Ba$_{5}$NiSn$_{3}$O$_{12}$ (P31m) by PBE+U => largest spin moment on one atom 1.710 μB
Mg2HfGeO6 (R3) by PBE => theoretical band gap 4.3 eV
MgZnSe$_{2}$ (P6$_{3}$mc) by PBE => volume 25 Å³ per atom
Cs2YAgF6 (Fm-3m), +4.5% biaxial strain in the (110) plane by WC (remark: doubtful) => hole mass (harmonic mean over directions) 2.148 m_e
BaSbPO2 (P4/mmm) by PBEsol => elastic constant C33 185.7 GPa, elastic constant C44 33.16 GPa, Poisson's ratio (Hill average) 0.256, longitudinal speed of sound in a polycrystal 5.281 km/s, transverse speed of sound in a polycrystal 3.023 km/s, elastic Debye temperature 380.5 K
ScAlN$_{2}$ (R-3m) by PBE => volume 10 Å³ per atom
KYTi$_{2}$O$_{6}$ (Amm2) by PBE => volume 12 Å³ per atom
Sr$_{3}$Ni$_{2}$O$_{5}$ (Immm), +1.2% biaxial strain in the (100) plane by PBE => lattice constant a 3.551 Å, lattice constant b 3.870 Å, lattice constant c 20.62 Å, density 5.394 g/cm³, mean distance to the nearest neighbour 2.133 Å, shortest distance from Ni to its first shell of neighbours 1.935 Å
PrVO3 (Pm-3m) by PBEsol+U (remark: doubtful: the cell isn't fully relaxed) => volume 11 Å³ per atom [measured: volume 11.77 Å³/atom (diffraction)]
Si2GeSn (Cm), -3.6% uniaxial strain along [100], other dimensions held by PBE => density of states within about 0.4 eV of the Fermi level 0.118 states/eV per atom, energy relative to the unstrained cell 12.96 meV/atom, uniaxial stress, positive in tension -4.718 GPa
SnCS4 (C2/m) by PBE => energy of formation 0.1 eV per atom
beryllium selenate (I-4) by PBEsol => elastic constant C33 67.33 GPa, elastic constant C44 28.97 GPa, Poisson's ratio (Hill average) 0.165, longitudinal speed of sound in a polycrystal 4.467 km/s, transverse speed of sound in a polycrystal 2.830 km/s, elastic Debye temperature 393.3 K
TiSSe (R3m), on the lattice of MoSSe by optB88-vdW => density of states within about 0.2 eV of the Fermi level 0.347 states/eV per atom, mean Fermi velocity 1.927 10⁵ m/s
NiAs-type MoN (P63/mmc) by PBE => density of states within about 0.2 eV of the Fermi level 0.783 states/eV per atom, shear modulus (Hill average) 119.4 GPa, Young's modulus (Hill average) 320.5 GPa, elastic constant C11 537.2 GPa, elastic constant C12 240.3 GPa, elastic constant C13 228.3 GPa [measured: MoN (P63mc): shear modulus 190 GPa (ultrasonic sound velocities)]
CaCdZn$_{4}$O$_{6}$ (Cm) by LDA (remark: doubtful: it includes the strain energy of another functional's geometry) => energy of formation -1.7 eV per atom
Mn3Co3Ni2 (P4mm) by PBEsol (remark: doubtful) => volume 10 Å³ per atom